According to r2SCAN+rVV10, TiW2 (space group P-3m1) has a density of electronic states g(E) within roughly 0.2 eV on either side of the Fermi level of 0.995 states/eV per atom, a mean Fermi speed of 3.744 10⁵ m/s, an orientationally averaged unscreened plasma frequency of 5.903 eV, an intraband plasma frequency ωp (E ∥ ab) of 5.979 eV, an unscreened plasma frequency along c of 5.749 eV and a bulk resistivity × MFP, directional mean of 6.991 10⁻¹⁶ Ω m².
At the r2SCAN meta-GGA level, Ta2WSiC4 (space group P3m1) (-1.6% biaxial strain in the (0001) plane) shows an average volume per atom of 12.6 Å³/atom.
At the DFT (PBEsol) level, CsInTe2 (space group I-4m2) shows a formation energy per atom of -0.67 eV per atom.
At the r2SCAN+D4 level, In3Al3P5Sb (space group Cm) shows a formation energy per atom of -0.44 eV per atom.
At the r2SCAN meta-GGA level, ordered Cd0.5Hg0.5S (space group C2) (biaxial ε∥ = +2.4%, (010) plane) shows an a-axis lattice constant of 20.81 Å, a lattice parameter b of 4.006 Å, a c of 7.209 Å, a ρ_calc of 6.664 g/cm3, a mean nearest-neighbor separation of 2.442 Å and a first-shell S bond distance (max.) of 2.824 Å.
At the r2SCAN+rVV10 level, ordered Sr0.5Ca0.5Co2Ge2 (space group Cmmm) shows a theoretical band-gap energy of 0.00 eV.
At the optPBE-vdW level, BaCuSn3 (space group I4mm) shows a formation energy per atom of -0.42 eV per atom.
According to HSE06 hybrid DFT, Ba2GaBiO6 (space group Fm-3m) has a formation energy per atom of -2.01 eV per atom.
According to PET-MAD-S 1.6 (machine-learned potential), In3B2As5 (space group I-4m2) (remark: without LO-TO splitting) has an ω_max(Γ) of 601 cm^-1.
At the r2SCAN+rVV10 level, MgTiRuIr (space group F-43m) (+1% biaxial strain in the (111) plane) shows a density of electronic states g(E) within roughly 0.2 eV on either side of the Fermi level of 0.659 states/eV per atom, a mean Fermi speed of 4.666 10⁵ m/s, an elastic strain energy of 2.983 meV/atom and an avg. in-plane stress (+ = tension) of 3.325 GPa.
According to DFT (PBEsol), Zr3PtCu2Al3 (space group P-62m) has an average volume per atom of 16.6 Å³/atom.
According to TM, Sr2Cu (space group Fm-3m) (lattice fixed to that of Sr2Rh) has a mean Fermi speed of 3.720 10⁵ m/s.
According to DFT (PBEsol), CuPdAs (space group P4/nmm) (lattice fixed to that of RhPdAs) has a ρλ along the c-axis of 11.17 10⁻¹⁶ Ω m².
At the MS0 level, ordered K1.5Rb0.5GeAs2 (space group Cm) (+1% [100] uniaxial strain) shows a theoretical smallest valence-to-conduction band gap at the same k-point of 1.481 eV.
According to vdW-DF-cx, ordered IrGa0.5Al0.5 (space group P4/mmm) has a formation energy per atom of -0.67 eV per atom.
According to r2SCAN meta-GGA, PdNiCu4 (space group P4/mmm) has an average volume per atom of 11.9 Å³/atom.
At the r2SCAN+D3(BJ) level, XeF2 (space group I4/mmm) (under 6 GPa) shows a lowest optical-branch frequency at the BZ center (negative for an imaginary mode) of 184.2 cm^-1.
According to PBEsol0, Mg2Pb3S5 (space group R-3m) (+2% [1-100] uniaxial strain) has an average volume per atom of 22.4 Å³/atom.
According to r2SCAN+SOC, CuPtAl2 (space group Pmmm) has a formation energy per atom of -0.61 eV per atom.
Measurements on ZnGeN2 (Pna21) find a volume of 11.40 Å³/atom (diffraction). At the r2SCAN meta-GGA level, ZnGeN2 (space group I-42d) shows an average volume per atom of 11.4 Å³/atom.
According to HSE06 hybrid DFT, SrCdSn (space group P6_3mc) has a bulk elastic modulus of 40 GPa.
At the SCAN level, Hg4LaCd (space group P4/mmm) shows a density of electronic states g(E) within roughly 0.2 eV on either side of the Fermi level of 0.579 states/eV per atom.
At the PET-OMat-S (machine-learned potential) level, cubic perovskite SrFeO3 shows an average volume per atom of 11.9 Å³/atom.
According to DFT-LDA, SrTlB2O6 (space group R-3) has a density of electronic states g(E) within roughly 0.2 eV on either side of the Fermi level of 0.473 states/eV per atom.